formula	symmetry	system	theory	remark	result	observed
orthorhombic CoNi3Si8	Pmmm, orthorhombic	neutral Co self-interstitial (Co_i), 24-atom cell, μ_i = μ_i(pure element)	DFT (LDA)	doubtful: it includes the strain energy of another functional's geometry	defect formation energy -0.16 eV	-
monoclinic Ga4ScAlN6	Cm, monoclinic	-	MACE-MPA-0 (machine-learned potential)	-	bulk modulus K 156 GPa	-
perovskite MgGeO3	-	(001)-oriented surface, slab thickness = 9.9 Å	rigid-ion Morse (force field)	-	surface energy per unit area 1.99 J/m^2	-
rutile WO2	P42/mnm, tetragonal	(100)-oriented surface, slab thickness = 9.9 Å	DFT (LDA)	-	surface energy per unit area 2.18 J/m^2	-
trigonal SrMg2CS	P3m1, trigonal	-	HSE06@PBE	-	theoretical maximum gap around the Fermi energy 1.798 eV; theoretical energy gap between occupied and unoccupied states 1.798 eV	-
rhombohedral InBAs2	R3m, rhombohedral	(11-20)-oriented surface, slab thickness = 5.7 Å	MACE-MPA-0 (machine-learned potential)	-	surface energy per unit area 0.06 J/m^2	-
HfZrNi2Sn2	R3m	neutral Ni vacancy (next to 1 Hf, 4 Sn and 3 Zr), 24-atom cell	DFT-PBE	-	theoretical maximum gap around the Fermi energy 0.233 eV; theoretical energy gap between occupied and unoccupied states 0.096 eV	-
hexagonal YAuGe	P63mc, hexagonal	-	PET-OMat-S (machine-learned potential)	-	volume per atom 21.2 Å^3/atom	volume 20.52 Å³/atom (diffraction)
L10 PdPt	-	-	DFT-PBE	doubtful	DOS within ~0.4 eV of E_F 1.566 states/eV per atom; mixing enthalpy (reference states: Pd and Pt, both in space group Fm-3m) -34.15 meV per atom	-
monoclinic MgAs2O6	C2/m, monoclinic	-	DFT-PBEsol	-	mean electronic dielectric constant ε_∞ 3.533; directionally averaged long-wavelength refractive index 1.879	-
tetragonal InAl2Sb3	I-4m2, tetragonal	neutral In-on-Al antisite defect (InAl), 30-atom cell, μ_i = μ_i(pure element)	TPSS	doubtful: it includes the strain energy of another functional's geometry	defect formation energy 0.18 eV	-
trigonal GaBP2	P3m1, trigonal	Mg-for-Ga substitution (MgGa), 1 in every 9 substituted	PBEsol+D3(BJ)	-	theoretical energy gap between occupied and unoccupied states 0.000 eV	-
tetragonal Nb2Mo3	I4/mmm, tetragonal	(110)-oriented surface, slab thickness = 4.5 Å	DFT-r2SCAN	-	DOS within ~0.2 eV of E_F 1.142 states/eV per atom	-
rhombohedral InAlNSb	R3m, rhombohedral	-	DFT-PBEsol	doubtful	average v_F 4.076 10⁵ m/s	-
rhombohedral Y2O3	R-3c, rhombohedral	-	SevenNet-0 (machine-learned potential)	-	Hill-averaged shear modulus G_H 58.68 GPa; VRH Young's modulus 154.2 GPa; elastic modulus C11 243.3 GPa; elastic modulus C12 127.1 GPa; elastic modulus C13 92.46 GPa; elastic modulus C33 166.8 GPa	Y2O3 (Ia-3): shear modulus 66.3 GPa (single crystal, 295 K, Brillouin spectroscopy); Y2O3 (cubic, Ia-3): Young's modulus 173 GPa
trigonal TaWS2Se2	P3m1, trigonal	P-for-Se substitution (PSe) (site 1 of 4), 1 in every 12 substituted	PET-OMat-S (machine-learned potential)	doubtful: it includes the strain energy of another functional's geometry	ΔE_sub 1.19 eV	-